{"formula": "LaYAl2O6", "sg": "P4/mmm", "case": "pressurized to 7.5 GPa", "xc": "MACE-MPA-0 (machine-learned potential)", "volume [Å³/atom]": 10.3}
{"formula": "Zn3GeO4", "sg": "R3m", "xc": "rev-vdW-DF2", "volume [Å³/atom]": 12.5}
{"formula": "BaCo2PAs", "sg": "I4mm", "xc": "SevenNet-0 (machine-learned potential)", "volume [Å³/atom]": 19.1}
{"formula": "PbZn4Se5", "sg": "I4/mmm", "xc": "MACE-MPA-0 (machine-learned potential)", "volume [Å³/atom]": 21.8}
{"formula": "Ge3Si5", "sg": "Cm", "case": "+1% strain applied along the [100] axis", "xc": "GFN1-xTB (tight binding)", "volume [Å³/atom]": 23.0}
{"formula": "L12 CuNi3", "case": "pressurized to 8 GPa", "xc": "EAM (force field)", "volume [Å³/atom]": 10.7}
{"formula": "CuPdNiIn", "sg": "F-43m", "xc": "PET-OMat-S (machine-learned potential)", "volume [Å³/atom]": 14.6}
{"formula": "SnSi3CGe3", "sg": "Cm", "case": "-0.75% biaxial strain in the (001) plane", "xc": "PBE", "volume [Å³/atom]": 19.7}
{"formula": "heazlewoodite (nickel subsulphide)", "case": "biaxially strained by +1.5% in the (0001) plane", "xc": "MACE-MPA-0 (machine-learned potential)", "volume [Å³/atom]": 13.7, "experiment": "unstrained Ni3S2 (R32): volume 13.60 Å³/atom (diffraction)"}
{"formula": "Sr2HfSnO6", "sg": "P4/mcc", "xc": "PBEsol", "volume [Å³/atom]": 13.4}
{"formula": "AgCuNiSn", "sg": "R3m", "xc": "r²SCAN", "volume [Å³/atom]": 15.2}
{"formula": "HfZr2Ti2N5", "sg": "R-3m", "xc": "PBEsol", "volume [Å³/atom]": 10.7}
{"formula": "Cu2FeGeS4", "sg": "I-42m", "case": "+1.6% strain applied along the [001] axis", "xc": "PBE", "remark": "not the ground state", "volume [Å³/atom]": 18.9, "experiment": "unstrained Cu2FeGeS4 (I-42m): volume 18.63 Å³/atom (diffraction)"}
{"formula": "Au3Cu5O4", "sg": "C2", "xc": "SevenNet-l3i5 (machine-learned potential)", "volume [Å³/atom]": 14.5}
{"formula": "MoWTi2O8", "sg": "Cm", "xc": "r²SCAN", "volume [Å³/atom]": 12.2}
{"formula": "WC (tungsten monocarbide)", "sg": "P63mc", "xc": "PET-OMat-S (machine-learned potential)", "volume [Å³/atom]": 12.8, "experiment": "WC (P-6m2): volume 10.38 Å³/atom (300 K, diffraction)"}